Calculations on hematite (Fe2O3) with AM05 yield a cell volume per atom of 10 Å3/atom. Experiment gives it a volume of 10.06 Å³/atom (diffraction).
With DFT (PBEsol), we obtain for L12 FeNi3 in Pm-3m a spin moment of iron of 2.84 Bohr magnetons and a spin moment of nickel of 0.68 Bohr magnetons. In the lab, it shows an ordered moment of 2.75 μB (for Fe, neutron diffraction) and an ordered moment of 0.62 μB (Cu3Au type, for Ni, ordered, neutron diffraction).
Calculations on GdAlO3 perovskite in Pnma with optB88-vdW (remark: in its own antiferromagnetic order) yield a magnetic moment per atom of 0.0 μB per atom.
Calculations on Sr2Co2O5 in Ima2 with r²SCAN0 yield a heat of formation of -2.3 eV atom⁻¹.
Calculations on Eu2W3O12 in C2/c with PBE+U yield a cell volume per atom of 15 Å3/atom. Experiment gives Eu2W3O12 (C2/c) a volume of 13.89 Å³/atom (diffraction).
With RPBE, we obtain for CoCO3 in R-3c a bulk modulus of 98 GPa. Experimentally, it has a bulk modulus of 125 GPa (calcite structure, powder, 300 K, high-pressure energy-dispersive XRD).
With BLYP, we obtain for dolomite (CaMg(CO3)2) a static dielectric constant ε_0 of 8. In experiments on CaMg(CO3)2 (R-3), the static permittivity is 8 (dolomite).
With r²SCANh, we obtain for hcp Co a cell volume per atom of 11 Å3/atom. In experiments on it, the volume is 11.08 Å³/atom (diffraction).